CoPtNi₂ (R3̄m) / GGA-PBE / Drude plasma frequency for light polarized along c 5.153 eV / directionally averaged resistivity–mean free path product 5.914 10⁻¹⁶ Ω m² / ab-plane ρ × λ 4.915 10⁻¹⁶ Ω m² / ρλ along the c-axis 9.960 10⁻¹⁶ Ω m²
L10 CoPt / GGA-PBEsol / Drude plasma frequency for light polarized along c 6.612 eV / directionally averaged resistivity–mean free path product 5.817 10⁻¹⁶ Ω m² / ab-plane ρ × λ 5.442 10⁻¹⁶ Ω m² / ρλ along the c-axis 6.747 10⁻¹⁶ Ω m²
Ti2CuAl (P4/mmm) / GGA-PBE / Drude plasma frequency for light polarized along c 3.094 eV / directionally averaged resistivity–mean free path product 9.106 10⁻¹⁶ Ω m² / ab-plane ρ × λ 7.272 10⁻¹⁶ Ω m² / ρλ along the c-axis 18.37 10⁻¹⁶ Ω m²
RuNi2Cu (R3m) / GGA-PBEsol / Drude plasma frequency for light polarized along c 3.591 eV / directionally averaged resistivity–mean free path product 6.576 10⁻¹⁶ Ω m² / ab-plane ρ × λ 5.368 10⁻¹⁶ Ω m² / ρλ along the c-axis 11.96 10⁻¹⁶ Ω m²
CoNi2Cu (I-4m2) / GGA-PBEsol / Drude plasma frequency for light polarized along c 5.430 eV / directionally averaged resistivity–mean free path product 6.923 10⁻¹⁶ Ω m² / ab-plane ρ × λ 6.084 10⁻¹⁶ Ω m² / ρλ along the c-axis 9.558 10⁻¹⁶ Ω m²
CoPd (R3̄m) / GGA-PBE / Drude plasma frequency for light polarized along c 5.132 eV / directionally averaged resistivity–mean free path product 7.032 10⁻¹⁶ Ω m² / ab-plane ρ × λ 5.732 10⁻¹⁶ Ω m² / ρλ along the c-axis 12.87 10⁻¹⁶ Ω m²
MnAl (manganese aluminum) (P4/mmm) / GGA-PBE / Drude plasma frequency for light polarized along c 6.511 eV / directionally averaged resistivity–mean free path product 9.659 10⁻¹⁶ Ω m² / ab-plane ρ × λ 11.20 10⁻¹⁶ Ω m² / ρλ along the c-axis 7.576 10⁻¹⁶ Ω m²
TiVCN (P3m1), lattice fixed to that of TiNbCN / GGA-PBEsol / Drude plasma frequency for light polarized along c 2.623 eV / directionally averaged resistivity–mean free path product 11.63 10⁻¹⁶ Ω m² / ab-plane ρ × λ 10.12 10⁻¹⁶ Ω m² / ρλ along the c-axis 16.56 10⁻¹⁶ Ω m²
IrCo₂Ni (P6̄m2) / GGA-PBEsol / Drude plasma frequency for light polarized along c 4.551 eV / directionally averaged resistivity–mean free path product 6.518 10⁻¹⁶ Ω m² / ab-plane ρ × λ 6.085 10⁻¹⁶ Ω m² / ρλ along the c-axis 7.598 10⁻¹⁶ Ω m²
IrCo3 (P-6m2) / GGA-PBE / Drude plasma frequency for light polarized along c 4.599 eV / directionally averaged resistivity–mean free path product 6.923 10⁻¹⁶ Ω m² / ab-plane ρ × λ 6.468 10⁻¹⁶ Ω m² / ρλ along the c-axis 8.057 10⁻¹⁶ Ω m²
L10 NiPt / GGA-PBEsol / Drude plasma frequency for light polarized along c 6.802 eV / directionally averaged resistivity–mean free path product 4.779 10⁻¹⁶ Ω m² / ab-plane ρ × λ 4.780 10⁻¹⁶ Ω m² / ρλ along the c-axis 4.777 10⁻¹⁶ Ω m²
NiPd (P6̄m2) / GGA-PBEsol / Drude plasma frequency for light polarized along c 6.056 eV / directionally averaged resistivity–mean free path product 5.312 10⁻¹⁶ Ω m² / ab-plane ρ × λ 5.678 10⁻¹⁶ Ω m² / ρλ along the c-axis 4.704 10⁻¹⁶ Ω m² / Poisson's ratio (Voigt–Reuss–Hill average) 0.358 / aggregate compressional wave velocity V_P 5.208 km s⁻¹
CoIr (P63/mmc) / GGA-PBE (remark: not the ground state) / Drude plasma frequency for light polarized along c 5.786 eV / directionally averaged resistivity–mean free path product 5.482 10⁻¹⁶ Ω m² / ab-plane ρ × λ 5.823 10⁻¹⁶ Ω m² / ρλ along the c-axis 4.908 10⁻¹⁶ Ω m²
FeMnNi₂ (P3m1), lattice fixed to that of FePtNi₂ / GGA-PBE / Drude plasma frequency for light polarized along c 3.992 eV / directionally averaged resistivity–mean free path product 9.928 10⁻¹⁶ Ω m² / ab-plane ρ × λ 8.059 10⁻¹⁶ Ω m² / ρλ along the c-axis 18.51 10⁻¹⁶ Ω m²
PdCo₂Ni (P4/mmm) / GGA-PBEsol / Drude plasma frequency for light polarized along c 6.252 eV / directionally averaged resistivity–mean free path product 5.864 10⁻¹⁶ Ω m² / ab-plane ρ × λ 5.662 10⁻¹⁶ Ω m² / ρλ along the c-axis 6.314 10⁻¹⁶ Ω m²
PtPdFe₂ (P4mm) / GGA-PBE / Drude plasma frequency for light polarized along c 4.610 eV / directionally averaged resistivity–mean free path product 9.523 10⁻¹⁶ Ω m² / ab-plane ρ × λ 7.655 10⁻¹⁶ Ω m² / ρλ along the c-axis 18.60 10⁻¹⁶ Ω m²
PtNi₂Cu (P6̄m2) / GGA-PBE / Drude plasma frequency for light polarized along c 4.642 eV / directionally averaged resistivity–mean free path product 7.258 10⁻¹⁶ Ω m² / ab-plane ρ × λ 6.399 10⁻¹⁶ Ω m² / ρλ along the c-axis 9.921 10⁻¹⁶ Ω m²
CoCu (P3m1), on the lattice of CoAl / GGA-PBEsol / Drude plasma frequency for light polarized along c 5.411 eV / directionally averaged resistivity–mean free path product 8.635 10⁻¹⁶ Ω m² / ab-plane ρ × λ 7.495 10⁻¹⁶ Ω m² / ρλ along the c-axis 12.41 10⁻¹⁶ Ω m²
FePtPd (P3m1) / GGA-PBE (remark: not the ground state) / Drude plasma frequency for light polarized along c 4.899 eV / directionally averaged resistivity–mean free path product 7.690 10⁻¹⁶ Ω m² / ab-plane ρ × λ 6.360 10⁻¹⁶ Ω m² / ρλ along the c-axis 13.22 10⁻¹⁶ Ω m²
W₂TaN₃ (P6̄m2) / GGA-PBE (remark: doubtful) / Drude plasma frequency for light polarized along c 4.960 eV
FeCo2Ni (P4mm), on the lattice of FeCo2Pd / GGA-PBE / Drude plasma frequency for light polarized along c 5.397 eV / directionally averaged resistivity–mean free path product 7.614 10⁻¹⁶ Ω m² / ab-plane ρ × λ 6.407 10⁻¹⁶ Ω m² / ρλ along the c-axis 12.21 10⁻¹⁶ Ω m²
WC-type niobium mononitride (P6̄m2) / GGA-PBEsol (remark: doubtful) / Drude plasma frequency for light polarized along c 1.421 eV; vs lab value: NbN (Fm-3m): plasma energy 10.6 eV (film, ellipsometry)
PdPtNi (P3m1) / GGA-PBEsol / Drude plasma frequency for light polarized along c 6.139 eV / directionally averaged resistivity–mean free path product 5.158 10⁻¹⁶ Ω m² / ab-plane ρ × λ 4.749 10⁻¹⁶ Ω m² / ρλ along the c-axis 6.231 10⁻¹⁶ Ω m²